Computed values

When Mn2ZrSe6 (P-3m1) is calculated with hybrid DFT (HSE06), the calculated band gap is 0.00 eV. We ran hybrid DFT (HSE06) on YbMg2Bi2 (P-3m1, no. 164) and found that its calculated band gap is 0.81 eV. In experiments on it, the band gap is 0.3 eV (powder, thermal gap from Arrhenius fit of intrinsic resistivity). We ran DD-RSH-CAM with spin-orbit coupling on BaHf(BO3)2 (R-3c, no. 167) and found that its calculated band gap is 8.68 eV. When orthorhombic perovskite YInO3 is calculated with DFT (r2SCAN), the calculated band gap is 3.43 eV. Experiment gives YInO3 (P63cm) a band gap of 3.8 eV (powder, diffuse reflectance edge). When CoCr2O4 spinel is calculated with r2SCAN+rVV10, the calculated band gap is 1.64 eV. Experimentally, it has a band gap of 2.5 eV (single crystal, 10 K, optical conductivity onset from reflectivity). When ordered Mg0.5Cd0.25Zn0.25Se (I-42m, no. 121) is calculated with hybrid DFT (HSE06), the calculated band gap is 2.72 eV. When α-GeTe is calculated with r2SCANh, the calculated band gap is 0.84 eV. In the lab, it shows an optical gap of 0.8 eV (crystalline, approximate absorption edge, probably Burstein-shifted above the true gap). When Sn2P2S6 (R-3) is calculated with r2SCAN+rVV10, the calculated band gap is 1.66 eV. When CaHo8Cu8Pb7 (Fmm2, no. 42) is calculated with DFT (r2SCAN) (remark: 4f levels left out), the calculated band gap is 0.00 eV. We ran DFT (r2SCAN) on Ca3BN3 (P4/mmm, no. 123) and found that its calculated band gap is 0.91 eV. When Ag2Zn3F8 (C2/m) is calculated with DD-RSH-CAM with spin-orbit coupling, the calculated band gap is 6.93 eV. We ran DD-RSH-CAM with spin-orbit coupling on AgZnGaS3 (Cm, no. 8) and found that its calculated band gap is 2.44 eV. When Ti5CuSn3 (P63/mcm) is calculated with DFT (PBEsol), the calculated band gap is 0.00 eV. When Lu8Y7TiO18(O2)7 (P1, no. 1) is calculated with hybrid DFT (HSE06), the calculated band gap is 3.03 eV. We ran r2SCANh on La11In8Ga12HfO48 (F222, no. 22) (nonmagnetic calculation) and found that its calculated band gap is 0.00 eV. We ran an optimally tuned hybrid with spin-orbit coupling on Al31Ge16SbS16 (P2) and found that its calculated band gap is 1.38 eV. When Ga24Al7SbN32 (P1, no. 1) (nonmagnetic calculation) is calculated with r2SCANh, the calculated band gap is 2.29 eV. When NaMgP (P4/nmm) is calculated with hybrid DFT (HSE06), the calculated band gap is 2.47 eV. When Mn5Ge (P-1, no. 2) is calculated with DFT (r2SCAN), the calculated band gap is 0.00 eV. We ran DD-RSH-CAM with spin-orbit coupling on CuAu-I ordered In0.5Ga0.5As and found that its calculated band gap is 0.60 eV. Experimentally, In0.5Ga0.5As (alloy, F-43m) has a band gap of 0.75 eV. When ordered ZnTe0.5Se0.5 (P-4m2, no. 115) is calculated with HSE06+D3, the calculated band gap is 2.03 eV. Experiment gives ZnTe0.5Se0.5 (alloy, F-43m) a band gap of 2.12 eV. We ran r2SCAN+rVV10 on CsLaCdS3 (Cmcm) and found that its calculated band gap is 3.06 eV. When Zn3(BO3)(PO4) (Pna21, no. 33) is calculated with evGW0, the calculated band gap is 6.58 eV. When InAlO3 (C2/m, no. 12) is calculated with hybrid DFT (HSE06), the calculated band gap is 4.31 eV.